rhombohedral KBOC (K3B6O10Cl) (space group R3m), Ba_K, on 1 of 9 sublattice sites; B3LYP; theoretical widest DOS gap near the Fermi level EF 4.810 eV; theoretical energy gap between occupied and unoccupied states 2.185 eV; net magnetic moment of the simulation cell (spin only) 1 μB; largest on-site spin moment 0.119 μB
hexagonal zirconium diselenide (ZrSe2) (space group P63mc); HSE06+D3(BJ); theoretical widest DOS gap near the Fermi level EF 0.758 eV; theoretical energy gap between occupied and unoccupied states 0.758 eV [expt.: ZrSe2 (1T, P-3m1): band gap 1.1 eV]
triclinic Hg6SSe2Te3 (space group P1), Vac_Te^{×} (site 1 of 3), 36-atom simulation cell; HSE06 hybrid DFT; theoretical widest DOS gap near the Fermi level EF 0.551 eV; theoretical energy gap between occupied and unoccupied states 0.551 eV
rhombohedral Hg3CdMgS5 (space group R3m); r2SCAN meta-GGA; theoretical widest DOS gap near the Fermi level EF 0.534 eV; theoretical energy gap between occupied and unoccupied states 0.534 eV
triclinic Ga4InBP6 (space group P1), Cd_Ga (site 1 of 4), on 1 of 8 sublattice sites; HSE06 hybrid DFT; theoretical widest DOS gap near the Fermi level EF 0.974 eV; theoretical energy gap between occupied and unoccupied states 0.000 eV
monoclinic Ag2SiS3 (space group P21/c), Se_S (site 3 of 3), on 1 of 12 sublattice sites; HSE06 hybrid DFT; theoretical widest DOS gap near the Fermi level EF 2.441 eV; theoretical energy gap between occupied and unoccupied states 2.441 eV
SrPS3 (space group P21/c), Sn substituting for P, 12.5% Sn; HSE06 hybrid DFT; theoretical widest DOS gap near the Fermi level EF 2.761 eV; theoretical energy gap between occupied and unoccupied states 1.049 eV; net magnetic moment of the simulation cell (spin only) 1 μB; largest on-site spin moment 0.112 μB
Sc3In3Ga2N8 (space group P2/m), neutral In vacancy (site 2 of 2), 32-atom cell; r²SCAN+D3(BJ)-ATM (remark: doubtful: the moment doesn't fit the electron count, so bands are partly filled on this k-mesh); theoretical widest DOS gap near the Fermi level EF 1.159 eV; theoretical energy gap between occupied and unoccupied states 0.000 eV
rhombohedral MnLi2TeO6 (space group R3); HSE06 hybrid DFT; theoretical widest DOS gap near the Fermi level EF 2.944 eV; theoretical energy gap between occupied and unoccupied states 2.944 eV; largest on-site spin moment 2.747 μB
tetragonal scheelite bismuth vanadate (space group I41/a), Ag_Bi, on 1 of 4 sublattice sites; r²SCAN+D3(BJ); theoretical widest DOS gap near the Fermi level EF 2.073 eV; theoretical energy gap between occupied and unoccupied states 0.311 eV
MnV2ZrO6 (space group R3), neutral H interstitial, 40-atom cell; evGW0@r²SCAN (remark: doubtful); theoretical widest DOS gap near the Fermi level EF 1.040 eV; theoretical energy gap between occupied and unoccupied states 1.040 eV
B3 magnesium telluride, Ga_Mg, on 1 of 16 sublattice sites; GW (G0W0@r²SCAN); theoretical widest DOS gap near the Fermi level EF 1.949 eV; theoretical energy gap between occupied and unoccupied states 0.874 eV [expt.: undoped MgTe (F-43m): band gap 3.5 eV (quoted in the Experimental column of Table 1)]